Calculated properties

We ran vdW-DF-cx on LuInCl$_6$ (space group C2/m, no. 12) (remark: doubtful: it includes the strain energy of another functional's geometry) and found that its formation enthalpy is -1.86 eV atom⁻¹.

We ran vdW-DF-C09 on MnRu$_4$Ge$_3$ (space group I4/mmm, no. 139) (remark: doubtful: it includes the strain energy of another functional's geometry) and found that its formation enthalpy is -0.17 eV atom⁻¹.

We ran rVV10 on Rh5Co (space group P-3m1) and found that its formation enthalpy is 0.03 eV atom⁻¹.

When Pb$_3$Cd$_2$S$_5$ (space group C2/m, no. 12) is calculated with r²SCAN, the formation enthalpy is -0.67 eV atom⁻¹.

We ran GGA-PBEsol on MoAu$_4$ (space group I4/m, no. 87) and found that its formation enthalpy is 0.25 eV atom⁻¹.

We ran optB86b-vdW on TaPt$_3$S$_3$Se$_5$ (space group P3m1, no. 156) (remark: doubtful: it includes the strain energy of another functional's geometry) and found that its formation enthalpy is -0.49 eV atom⁻¹.

We ran HSE on SrAg$_2$ (space group P6/mmm, no. 191) and found that its formation enthalpy is -0.26 eV atom⁻¹.

When Pb4AtI7 (space group Cm) is calculated with LDA, the formation enthalpy is -0.94 eV atom⁻¹.

When C$_2$H$_{10}$N$_2$OTe$_3$W (space group P2$_1$/c, no. 14) is calculated with LDA (remark: doubtful: it includes the strain energy of another functional's geometry), the formation enthalpy is -0.39 eV atom⁻¹.

We ran r²SCAN on Sc$_8$Au$_6$ZnIn (space group C2/m, no. 12) and found that its formation enthalpy is -0.78 eV atom⁻¹.

Experimentally, Ti2Ga (P63/mmc) has a formation enthalpy of -117 kJ/mol (give or take 0.015, by high-temperature direct synthesis calorimetry). We ran GGA-PBEsol on Ti2Ga (space group Cmcm) and found that its formation enthalpy is -0.39 eV atom⁻¹.

When Ge$_2$Si$_3$C$_2$ (space group R3m, no. 160) is calculated with r2SCAN+rVV10 (remark: doubtful: it includes the strain energy of another functional's geometry), the formation enthalpy is 0.39 eV atom⁻¹.

We ran LDA on VCoSi (space group R$\bar{3}$m, no. 166) and found that its formation enthalpy is -0.27 eV atom⁻¹.

When Hf$_2$TaGe$_6$ (space group C222, no. 21) is calculated with r²SCAN, the formation enthalpy is -0.35 eV atom⁻¹.

When Au$_2$HgSiS$_3$Se (space group Cm, no. 8) is calculated with r²SCAN, the formation enthalpy is -0.26 eV atom⁻¹.

When Cr$_2$GaN (space group R3m, no. 160) (ferromagnetically ordered) is calculated with r²SCAN (remark: doubtful), the formation enthalpy is -0.35 eV atom⁻¹.

When MoSn$_3$S$_2$Se$_6$ (space group P3m1, no. 156) is calculated with HSE (remark: doubtful: it includes the strain energy of another functional's geometry), the formation enthalpy is -0.32 eV atom⁻¹.

When ZnGa$_2$GeO$_6$ (space group R3, no. 146) is calculated with r²SCAN, the formation enthalpy is -1.93 eV atom⁻¹.

We ran MS-PBEl on ZrScTi$_2$V$_2$Ru$_2$ (space group P$\bar{4}$m2, no. 115) (remark: doubtful: it includes the strain energy of another functional's geometry) and found that its formation enthalpy is -0.33 eV atom⁻¹.

When Sr2PtCd (space group R3m) is calculated with HSE, the formation enthalpy is -0.54 eV atom⁻¹.

When Ti$_3$Fe$_4$Ga (space group P4/mmm, no. 123) is calculated with BLYP (remark: doubtful: it includes the strain energy of another functional's geometry), the formation enthalpy is -0.30 eV atom⁻¹.

When Cu$_2$HgAl$_2$S$_5$ (space group Cm, no. 8) (Cm atomic arrangement with 53% mixed pairs) is calculated with GGA-PBEsol, the formation enthalpy is -0.63 eV atom⁻¹.

We ran r²SCAN on Rb2SnSeTe (space group P21/m) and found that its formation enthalpy is -0.98 eV atom⁻¹.

We ran MACE-MPA-0 (machine-learned potential) on Zr$_2$Ir$_2$Zn (space group P4/mbm, no. 127) and found that its formation enthalpy is -0.61 eV atom⁻¹.

When InAl2P2As (space group P3m1) is calculated with GGA-PBEsol, the formation enthalpy is -0.38 eV atom⁻¹.

We ran r²SCAN on Al$_3$NiPt (space group P3m1, no. 156) and found that its formation enthalpy is -0.85 eV atom⁻¹.

We ran PET-OMat-S (machine-learned potential) on Nb$_3$Cr$_3$Ge$_2$ (space group R32, no. 155) and found that its formation enthalpy is -0.11 eV atom⁻¹.

When Hf$_3$Nb$_2$O$_{10}$ (space group R$\bar{3}$m, no. 166) is calculated with OFR2 (remark: doubtful: it includes the strain energy of another functional's geometry), the formation enthalpy is -3.14 eV atom⁻¹.

When TiNi5 (space group C2/m) is calculated with LDA (remark: doubtful: it includes the strain energy of another functional's geometry), the formation enthalpy is -0.31 eV atom⁻¹.

We ran r2SCAN+D3(BJ) on Hf2Sn3S10 (space group C2/m) and found that its formation enthalpy is -1.06 eV atom⁻¹.

We ran r²SCAN on Zr$_2$BiSb$_3$ (space group Fmm2, no. 42) and found that its formation enthalpy is -0.53 eV atom⁻¹.

We ran LDA on Hf2NbTe6 (space group C2/m) (remark: doubtful: it includes the strain energy of another functional's geometry) and found that its formation enthalpy is -0.64 eV atom⁻¹.